crystal & space group & system & functional & remark & result & observed \\
\hline
Pd3Au & I4/mmm & biaxially strained by -1.5% in the (100) plane & PBEsol & - & theoretical band gap 0.0 eV & - \\
HfMoSn2S8 & C2/m & biaxially strained by -0.75% in the (010) plane & optB88-vdW & - & volume 23 Å³ per atom & - \\
TaTiSi & I4/mmm & - & PBEsol & - & volume 15 Å³ per atom & - \\
In2Ga2S3Te & P3m1 & - & r2SCAN+D3(BJ) & without LO-TO splitting & top optical phonon 303 cm⁻¹ & - \\
CaY2Ag2Au & I4mm & - & HSE06 & - & volume 24 Å³ per atom & - \\
CdHgMg4S6 & P3m1 & - & r2SCANh & - & volume 24 Å³ per atom & - \\
SrMgZn2HF7 & Amm2 & - & HSE06 & - & highest zone-centre vibration of the computed cell 1252 cm⁻¹ & - \\
CaAc2O4 & I4/mmm & - & HSE06 & - & theoretical band gap 4.0 eV & - \\
stannite-type Cu2MnSnS4 & - & biaxially strained by +1.5% in the (110) plane & r2SCAN & - & net moment 0.6 μB per atom & unstrained Cu2MnSnS4 (I-42m): saturation moment per atom = 0.5875 μB (in a saturating field, 1.4 K, vibrating-sample magnetometry) \\
Sr2IrGe & Amm2 & - & OFR2 & - & density of states within about 0.2 eV of the Fermi level 0.539 states/eV per atom; mean Fermi velocity 3.943 10⁵ m/s & - \\
In2Ga3AsP4 & Imm2 & - & PBEsol & - & hole mass (harmonic mean over directions) 0.144 m_e; shear modulus (Hill average) 40.68 GPa; Young's modulus (Hill average) 103.0 GPa; Poisson's ratio (Hill average) 0.267; Vickers hardness (empirical estimate) 6.142 GPa & - \\
LaRhP & I4_1md & - & PBEsol & - & energy of formation -1.3 eV per atom & - \\
Lu2ZnC & P6_3/mmc & - & BEEF-vdW & - & volume 20 Å³ per atom & - \\
Pt8Ag & I4/mmm & - & r2SCAN+SOC & doubtful: it includes the strain energy of another functional's geometry & energy of formation 0.0 eV per atom & - \\
Mg4BiAsN6 & Cm & - & PET-OMat-S+D3(BJ) (machine-learned potential) & - & energy of formation -0.4 eV per atom & - \\
YTeBr & P4/nmm & on the lattice of YTeCl & r2SCAN & - & mean distance to the nearest neighbour 3.001 Å; mean distance from the Br site to its 8 nearest neighbours 3.024 Å & - \\
half-Heusler HfPtGe & - & - & r2SCAN & - & volume 19 Å³ per atom & - \\
SrMg5Sb4 & P-3m1 & - & r2SCAN & without LO-TO splitting & top optical phonon 257 cm⁻¹ & - \\
Rb2PbCd2Se4 & C2/m & +3% [010] uniaxial strain & TASK & - & theoretical smallest direct gap 3.057 eV & - \\
Sc2O2S & P-3m1 & - & MACE-MPA-0+D3(BJ) (machine-learned potential) & - & energy of formation -3.3 eV per atom & Sc2O2S (hexagonal, P63/mmc): formation enthalpy = -1828 kJ/mol (298 K) \\
Hf3PbO8 & P-43m & - & PBEsol & - & lowest optical phonon at the zone centre (negative if imaginary) 10.30 cm⁻¹; mean electronic relative permittivity 5.879; long-wavelength refractive index (mean over directions) 2.425; birefringence (extraordinary less ordinary index) 0.000 & - \\
Pt3PdSi2 & Cm & - & PET-OMat-S (machine-learned potential) & doubtful: the cell is unstable against strain in DFT & shear modulus (Hill average) 31.34 GPa; Young's modulus (Hill average) 88.99 GPa; Poisson's ratio (Hill average) 0.420; longitudinal speed of sound in a polycrystal 4.146 km/s; transverse speed of sound in a polycrystal 1.541 km/s; elastic Debye temperature 208.1 K & - \\
SiGe3C6 & Cm & - & PBEsol & - & highest zone-centre vibration of the computed cell 923.0 cm⁻¹ & - \\
Sr2Ca2P2S & I4/mmm & - & r2SCAN-L & - & mean electron mass 0.38 electron masses & - \\
HfTaMoRu & P4mm & - & MS0 & - & density of states within about 0.2 eV of the Fermi level 0.708 states/eV per atom; mean Fermi velocity 4.318 10⁵ m/s & - \\
CaLa2Cu & P4/mmm & - & r2SCAN & doubtful & mean Fermi velocity 2.792 10⁵ m/s & - \\
SrAg2O2 & I4_1/amd & - & LDA+U & without LO-TO splitting & top optical phonon 569 cm⁻¹ & - \\
MnFe2Al3 & P4/mmm & at p = 12 GPa & HSE06 & - & density of states within about 0.2 eV of the Fermi level 0.302 states/eV per atom; spin polarisation near the Fermi level -24.23 % & - \\
Nb3WO8 & Pm-3m & +1.6% [111] uniaxial strain & SevenNet-l3i5 (machine-learned potential) & - & energy relative to the unstrained cell 0.740 meV/atom; uniaxial stress, positive in tension 1.428 GPa & - \\
MnFe2Co3 & P2/m & - & PET-OMat-S (machine-learned potential) & - & volume 10 Å³ per atom & - \\
CsPbBr3 & I4/mcm & biaxially strained by +1.6% in the (110) plane & r2SCAN & - & theoretical band gap 2.2 eV & - \\
SrLi2Al3 & P6/mmm & - & PBEsol & - & volume 20 Å³ per atom & - \\